DFT results

formula; symmetry; case; expt.; functional; remark; result
Pb5GeO8; P-1; (001)-plane biaxial strain: +1%; -; vdW-DF-cx; doubtful; me* 1.37 m_0
PS2; C2/m; keeping the AsS2 lattice; -; HSE06+D3; -; "mean distance to the closest neighbouring atom 2.067 Å; average distance from the P site to its first coordination shell 2.073 Å"
C6H12N2PdS4; P-1; at 4.5 GPa; -; rev-vdW-DF2; doubtful; me* 2.23 m_0
PdSe2; C2/m; -; PdSe2 (Pbca): volume = 21.20 Å³/atom (diffraction); PET-OMat-S (machine-learned potential); -; mean atomic volume 20.7 Å3/atom
Ag2Bi2ZrO4Se2; I4/mmm; (001)-plane biaxial strain: +1.5%; -; BEEF-vdW; -; me* 0.22 m_0
MgGa2SiN4; I-42m; -; -; r2SCAN; -; mean atomic volume 11.0 Å3/atom
In4SnSb2Se; Aem2; -; -; PET-OMAD-S (machine-learned potential); -; formation energy -0.11 eV/atom
Sr3In3Ge2TaO14; P321; -; -; PBEsol; -; "polycrystalline shear modulus in the Voigt-Reuss-Hill approximation 15.91 GPa; Hill-averaged Young's modulus 45.16 GPa; single-crystal elastic constant C11 112.5 GPa; single-crystal elastic constant C12 89.78 GPa; single-crystal elastic constant C13 63.35 GPa"